Within DFT-PBEsol, AgAlSnSe4 [Imma] is found to have a cell volume per atom of 23.6 Å3/atom.
Li2BaSiSTeSe2 [Cm] was studied in PET-OMat-S (machine-learned potential), where its cell volume per atom equals 26.7 Å3/atom.
FeMn2Co3Pt4 [Amm2] was studied in DFT-PBEsol, where its cell volume per atom equals 13.1 Å3/atom.
Ge3Si3N8 [Cc] was studied in MS1, where its cell volume per atom equals 11.4 Å3/atom.
Zn3TeS2 [Cmc21] was studied in Stillinger-Weber (force field), where its cell volume per atom equals 22.7 Å3/atom.
Within DFT-r2SCAN, CrCuAl [P4/nmm] is found to have a cell volume per atom of 12.3 Å3/atom.
Within DFT-PBEsol, KHI2 [I4/mcm] is found to have a cell volume per atom of 33.4 Å3/atom.
LaGaSe2 [Pmc21] was studied in DFT-HSE06, where its cell volume per atom equals 24.8 Å3/atom.
Within EAM (force field), FePt5 [C2/m] is found to have a cell volume per atom of 14.3 Å3/atom.
Zr3PtRhPdAlIn2 [Pm] was studied in MS-B86bl, where its cell volume per atom equals 18.6 Å3/atom.
Within MACE-MPA-0 (machine-learned potential), PbSnS2 [C2/m] is found to have a cell volume per atom of 26.2 Å3/atom.
Mg2Ge2SbAs2P [C2] was studied in DFT-PBEsol, where its cell volume per atom equals 25.4 Å3/atom.
Within HSE06+D3, MoSSe [R3m] is found to have a cell volume per atom of 18.9 Å3/atom.
Within DFT-r2SCAN, RbKIn2Sb2H2 [Pm] is found to have a cell volume per atom of 30.1 Å3/atom.
Within PET-OMAD-S+D3(BJ) (machine-learned potential), HfH2S2 [C2/m] is found to have a cell volume per atom of 16.6 Å3/atom.
Ti2Br5I [Amm2] was studied in rVV10, where its cell volume per atom equals 29.5 Å3/atom.
Within LAK, Ba2MoWO6 [Fm-3m] is found to have a cell volume per atom of 14.0 Å3/atom.
rock-salt VN [Fm-3m] was studied in DFT (LDA), where its cell volume per atom equals 8.3 Å3/atom. Experiment gives it a volume of 8.79 Å³/atom (diffraction).
Within DFT-r2SCAN, La3RhZn3SnGe [P-6] is found to have a cell volume per atom of 23.0 Å3/atom.
Within PET-OMat-S (machine-learned potential), HfZr3Ru4Co16 [P-43m] is found to have a cell volume per atom of 13.0 Å3/atom.
Within DFT-PBEsol, AlIn3O6 [Imm2] is found to have a cell volume per atom of 12.6 Å3/atom.
Within DFT-r2SCAN, PbCdSn2TeSe3 [Pmmm] is found to have a cell volume per atom of 27.9 Å3/atom.
Within r²SCAN-L, InGaAl4N2P4 [Cm] is found to have a cell volume per atom of 17.4 Å3/atom.
Within PET-MAD-S 1.6 (machine-learned potential), Fr2NaAlCl6 [Fm-3m] is found to have a cell volume per atom of 27.9 Å3/atom.
Within PET-OMat-S (machine-learned potential), CdC4N2H4Cl2 [C2/m] is found to have a cell volume per atom of 14.2 Å3/atom. In the lab, it shows a volume of 12.78 Å³/atom (295 K, diffraction).
Cd2SnPbAs2Sb2 [C2] was studied in DFT-r2SCAN, where its cell volume per atom equals 32.4 Å3/atom.
Within r²SCAN+D4, Cu3Al [P3m1] is found to have a cell volume per atom of 12.2 Å3/atom.
Sr4AlIn3 [Pm] was studied in PET-OMat-S (machine-learned potential), where its cell volume per atom equals 36.5 Å3/atom.
Within SevenNet-l3i5 (machine-learned potential), Mn3Sb2 [R-3m] is found to have a cell volume per atom of 15.4 Å3/atom.
Ti2MoAu [P4/mmm] was studied in DFT-PBEsol, where its cell volume per atom equals 15.8 Å3/atom.
Zr2Al3 [Fdd2] was studied in DFT-PBEsol, where its cell volume per atom equals 18.3 Å3/atom.
Within DFT-PBEsol, Y2SbO2 [Fmmm] (remark: doubtful: it relaxed to a cell whose proportions differ from the given one's by over 8%) is found to have a cell volume per atom of 19.1 Å3/atom.